First-principles data

Crystal  Symmetry  Functional  Volume [Å^3/atom]  observed
tetragonal AlCsAs2  P42/mnm  r2SCAN+rVV10  29  -
beta-tin Ge  -  r2SCAN  19  Ge (Fd-3m): volume = 22.64 Å³/atom (298 K, diffraction)